First-principles data

1. Ta2Ti2CN3 [P3m1]: hybrid DFT (HSE06) density of states within about 0.2 eV of the Fermi level 0.216 states/eV per atom, spin polarisation near the Fermi level 52.99 %, largest spin moment on one atom 0.614 μB
2. ordered ZnSe₀.₂₅Te₀.₇₅ [Cmmm, No. 65]: DFT (r2SCAN) density of states within about 0.2 eV of the Fermi level 0.403 states/eV per atom
3. NbV₂Mo₃ [C2/m, No. 12]: DFT (PBEsol) density of states within about 0.2 eV of the Fermi level 0.745 states/eV per atom, shear modulus (Hill average) 79.37 GPa, Young's modulus (Hill average) 214.2 GPa, Poisson's ratio (Hill average) 0.349, longitudinal speed of sound in a polycrystal 6.171 km/s, transverse speed of sound in a polycrystal 2.970 km/s
4. HfIr2Ga [I4/mmm], -2.4% biaxial strain in the (001) plane, other dimensions held: TM density of states within about 0.2 eV of the Fermi level 0.237 states/eV per atom, mean Fermi velocity 8.758 10⁵ m/s
5. CaCu4In [F-43m]: PBEsol+D3(BJ) density of states within about 0.2 eV of the Fermi level 0.460 states/eV per atom
6. ordered Ta₀.₅Nb₀.₅CuSi₂ [P4mm, No. 99]: WC density of states within about 0.2 eV of the Fermi level 0.179 states/eV per atom
7. MnCo [Pmma], -0.5% biaxial strain in the (001) plane: optB88-vdW density of states within about 0.2 eV of the Fermi level 1.000 states/eV per atom, mean Fermi velocity 2.791 10⁵ m/s, energy relative to the unstrained cell 0.981 meV/atom, mean in-plane stress, positive in tension -3.031 GPa
8. W5Ag [Cmmm], +1% biaxial strain in the (001) plane: r2SCAN+D3(BJ)+SOC density of states within about 0.2 eV of the Fermi level 0.709 states/eV per atom, energy relative to the unstrained cell 4.736 meV/atom, mean in-plane stress, positive in tension 4.495 GPa
9. WNi₂Ag [P4/mmm, No. 123]: DFT (PBEsol) density of states within about 0.2 eV of the Fermi level 0.572 states/eV per atom, mean Fermi velocity 4.434 10⁵ m/s, shear modulus (Hill average) 79.22 GPa, Young's modulus (Hill average) 210.6 GPa, elastic constant C11 365.1 GPa, elastic constant C12 117.8 GPa
10. Sc₂AgGa [Fm3̄m, No. 225]: DFT (r2SCAN) density of states within about 0.2 eV of the Fermi level 0.631 states/eV per atom, mean Fermi velocity 3.229 10⁵ m/s
11. SrGdZn₂Ga₂ [P3̄m1, No. 164]: HISS density of states within about 0.2 eV of the Fermi level 0.302 states/eV per atom, spin polarisation near the Fermi level -3.29 %, largest spin moment on one atom 7.091 μB
12. Ir₂NiGa [P4/mmm, No. 123]: DFT (LDA) density of states within about 0.2 eV of the Fermi level 0.764 states/eV per atom, mean Fermi velocity 3.414 10⁵ m/s
13. SrZn₂AlSi [I4mm, No. 107]: HSE12s density of states within about 0.2 eV of the Fermi level 0.196 states/eV per atom
14. PtSnO [P3m1, No. 156]: rVV10 density of states within about 0.2 eV of the Fermi level 0.369 states/eV per atom, mean Fermi velocity 3.564 10⁵ m/s
15. Ba₂Ni₂SnSbGe₄ [Amm2, No. 38]: DFT (PBEsol) density of states within about 0.2 eV of the Fermi level 0.355 states/eV per atom
16. Ta₂RhRu [P4/mmm, No. 123], lattice fixed to that of Ta₂RhCo: DFT (LDA) density of states within about 0.2 eV of the Fermi level 0.859 states/eV per atom, mean Fermi velocity 4.702 10⁵ m/s
17. LaGa2Al2 [I4/mmm]: HISS density of states within about 0.2 eV of the Fermi level 0.372 states/eV per atom
18. BaBe₂As₂ [I4/mmm, No. 139], lattice fixed to that of BaBe₂P₂: DFT (LDA) density of states within about 0.2 eV of the Fermi level 0.060 states/eV per atom
19. FeSi [Pm-3m], at 12 GPa: DFT (PBEsol) density of states within about 0.2 eV of the Fermi level 0.363 states/eV per atom, mean Fermi velocity 2.043 10⁵ m/s, shear modulus (Hill average) 152.1 GPa, Young's modulus (Hill average) 392.9 GPa, elastic constant C11 542.6 GPa, elastic constant C12 200.3 GPa [measured: FeSi (P213) at ambient pressure: shear modulus 116.5 GPa (ultrasonic interferometry with synchrotron X-rays), Young's modulus 310 GPa]
20. TiNbCN [P4/mmm], on the lattice of ZrNbCN: BEEF-vdW density of states within about 0.2 eV of the Fermi level 0.472 states/eV per atom, mean Fermi velocity 6.068 10⁵ m/s
21. Y₃InO [Pm3̄m, No. 221]: DFT (PBEsol) density of states within about 0.2 eV of the Fermi level 0.552 states/eV per atom, shear modulus (Hill average) 52.94 GPa, Young's modulus (Hill average) 132.7 GPa, elastic constant C11 160.8 GPa, elastic constant C12 54.22 GPa, elastic constant C44 52.70 GPa
22. Cr3Si [Pm-3n]: DFT (LDA) density of states within about 0.2 eV of the Fermi level 0.677 states/eV per atom
23. L11 PtCu [R3̄m, No. 166]: N12 density of states within about 0.2 eV of the Fermi level 0.389 states/eV per atom, mean Fermi velocity 7.966 10⁵ m/s, Drude plasma energy (mean over directions) 7.055 eV, Drude plasma energy (in the basal plane) 7.884 eV, Drude plasma energy (along c) 5.002 eV, resistivity times mean free path, ρλ (mean over directions) 8.284 10⁻¹⁶ Ω m²
24. MgLa₃Y₂ [P4/mmm, No. 123]: DFT (LDA) density of states within about 0.2 eV of the Fermi level 1.417 states/eV per atom